Calculations on sphalerite-type cadmium(II) telluride (+1.6% uniaxial strain along [001]) with GW (G0W0@PBE) yield a calculated smallest direct gap of 1.207 eV. Measurements on unstrained CdTe (sphalerite, F-43m) find a band gap of 1.5 eV (at Γ).
Calculations on 4H-carborundum (-4.5% biaxial strain in the (0001) plane, other dimensions held) with GW (G0W0@PBEsol) yield a calculated smallest direct gap of 4.139 eV. As measured, unstrained SiC (3C, F-43m) has a smallest direct gap of 6.0 eV (298 K).
Calculations on zircon (ZrSiO4) (+3% biaxial strain in the (100) plane, other dimensions held) with PW91 yield a calculated smallest direct gap of 4.468 eV.
With PBEsol+SOC, we obtain for C2GaTa in No. 186 a calculated smallest direct gap of 0.930 eV.
With GGA-PBEsol, we obtain for LiS2Sc in No. 166 (-3% biaxial strain in the (0001) plane, other dimensions held) a calculated smallest direct gap of 2.319 eV.
Calculations on rutile hafnium(IV) oxide with WC yield a calculated smallest direct gap of 3.889 eV. As measured, HfO2 (monoclinic, P21/c) has a smallest direct gap of 5.61 eV (powder, 300 K, diffuse reflectance).
Calculations on a sheet of GeBi2Te4 with HSE06@PBE yield a calculated smallest direct gap of 1.016 eV.
Calculations on HgClI in P-4m2 with GW (G0W0@PBE) yield a calculated smallest direct gap of 1.483 eV.
With vdW-DF-C09, we obtain for ordered PbZr0.5Hf0.5O3 in No. 99 a calculated smallest direct gap of 2.338 eV.
Calculations on As4GaIn2Sc in No. 156 with LDA yield a calculated smallest direct gap of 0.145 eV.
With r²SCAN+rVV10, we obtain for S4SnZr in No. 10 (remark: doubtful: the gap is so narrow that the bands may be crossed or inverted) a calculated smallest direct gap of 0.830 eV.
With r²SCAN, we obtain for Sr2PbTi3O9 in P4/mmm (at 8 GPa) a calculated smallest direct gap of 2.533 eV.
With HSE06@PBE, we obtain for ordered In0.25Ga0.5Al0.25Se in No. 156 (-2% biaxial strain in the (0001) plane) a calculated smallest direct gap of 2.050 eV.
Calculations on ordered Sn0.2Ge0.8Se0.2Te0.8 in No. 160 with rVV10 yield a calculated smallest direct gap of 0.736 eV.
Calculations on AlInO3 in No. 194 (at 3 GPa) with WC yield a calculated smallest direct gap of 2.722 eV.
Calculations on ordered Mg0.25Cd0.25Zn0.5S in No. 38 (+2.4% biaxial strain in the (010) plane) with HSE06@PBE yield a calculated smallest direct gap of 2.743 eV.
Calculations on Cl7Ga4 in No. 166 (at 4 GPa) with GGA-PBEsol yield a calculated smallest direct gap of 2.943 eV.
Calculations on digallium trisulfide in No. 169 (at 2 GPa) with SCAN yield a calculated smallest direct gap of 2.829 eV. In experiments on Ga2S3 (monoclinic, Cc) at ambient pressure, the band gap is 3.05 eV (single crystal, 300 K, thermoreflectance).
Calculations on Al2LaO6Sb in No. 146 (on the lattice of LaSbRu2O6) with GGA-PBE yield a calculated smallest direct gap of 3.402 eV.
With GW (G0W0@PBE), we obtain for marcasite-type osmium diphosphide (+1.6% uniaxial strain along [010]) a calculated smallest direct gap of 1.033 eV.
Calculations on Pb2BiTaO6 in Amm2 (+1% biaxial strain in the (001) plane) with GGA-PBE yield a calculated smallest direct gap of 1.893 eV.
With HSE06@PBE, we obtain for ordered Ga0.5Al1.5O3 in No. 8 (+2% uniaxial strain along [100]) a calculated smallest direct gap of 5.555 eV. When Ga0.5Al1.5O3 (alloy, R-3c) is measured, the band gap is 7.88 eV (film, XPS energy-loss onset).
With BLYP, we obtain for cubic CsPbBr3 in Pm-3m a calculated smallest direct gap of 1.760 eV.
With r²SCAN, we obtain for InN3Sc2 in No. 139 (on the lattice of YSc2N3) a calculated smallest direct gap of 1.019 eV.
With GGA-PBE, we obtain for In3N8Sc4Y in No. 6 (+2% biaxial strain in the (001) plane, other dimensions held) a calculated smallest direct gap of 1.158 eV.
Calculations on a sheet of InS (-1.6% uniaxial strain in its plane, at right angles to a shortest lattice vector) with HSE yield a calculated smallest direct gap of 2.770 eV.
With GGA-PBEsol, we obtain for ordered In0.25Ga0.25Al0.5N in No. 111 (+0.5% biaxial strain in the (001) plane) a calculated smallest direct gap of 1.879 eV.
With HSE06@PBE, we obtain for ordered Mg0.75Zn0.25O in No. 123 a calculated smallest direct gap of 5.283 eV.
Calculations on cadmium difluoride in No. 136 with GW (G0W0@PBE) yield a calculated smallest direct gap of 5.549 eV. As measured, CdF2 (Fm-3m) has a smallest direct gap of 8.4 eV.
With r²SCAN, we obtain for β-tritin tetranitride (-1.5% uniaxial strain along [0001]) a calculated smallest direct gap of 0.540 eV. In experiments on unstrained Sn3N4 (γ, spinel, Fd-3m), the band gap is 1.55 eV.
Calculations on InSbSe2Te in R3m with LDA (remark: doubtful: the gap is so narrow that the bands may be crossed or inverted) yield a calculated smallest direct gap of 0.159 eV.
With HSE, we obtain for AlAs3GaIn in No. 156 a calculated smallest direct gap of 0.786 eV.